DFT results

MgZnPBr (space group #33); DFT-HSE06; calculated band gap: 3.6 eV
BiHf$_{4}$Zr$_{3}$O$_{16}$ (space group #1); DFT-r2SCAN; calculated band gap: 0.9 eV
Rb2CoTe3O12 (space group R-3m); r2SCANh; calculated band gap: 1.8 eV
GdBi17Te17Se18S (space group Cm); DFT-HSE06; calculated band gap: 0.6 eV
BeAl$_{4}$B$_{2}$O$_{10}$ (space group #2); DFT-HSE06; calculated band gap: 8.0 eV
A15 Nb3Ge (space group Pm-3n); BEEF-vdW; calculated band gap: 0.0 eV; vs experiment: band gap = 0 eV (a metal, no gap)
Ba$_{2}$ZnO$_{2}$Te (space group #127); DFT-HSE06; calculated band gap: 2.1 eV
LiAgCaZrF8 (space group C2); DFT-HSE06; calculated band gap: 5.6 eV
Tl$_{2}$Cd$_{3}$ZnO$_{4}$(BO$_{3}$)$_{2}$ (space group #55); DFT-HSE06; calculated band gap: 2.0 eV
Rb$_{2}$Hf$_{6}$N$_{9}$ (space group #148); DFT-r2SCAN; calculated band gap: 0.0 eV
Pr$_{12}$In$_{5}$As$_{9}$ (space group #157); DFT-HSE06 (remark: 4f levels left out); calculated band gap: 0.0 eV
TlSe-type thallium indium disulfide; DFT-HSE06; calculated band gap: 1.4 eV; vs experiment: TlInS2 (monoclinic layered, C2/c): band gap = 2.23 eV (300 K, optical measurements)
sodium antimonite (space group #15); DFT-HSE06; calculated band gap: 2.7 eV
K3ScV2O8 (space group P-3m1); DFT-r2SCAN; calculated band gap: 3.5 eV
ordered Ge$_{0.875}$Si$_{0.125}$ (space group #160); DFT-HSE06; calculated band gap: 0.9 eV
ordered Cd$_{0.75}$Zn$_{0.25}$Te (space group #121); HSE06+D3; calculated band gap: 1.8 eV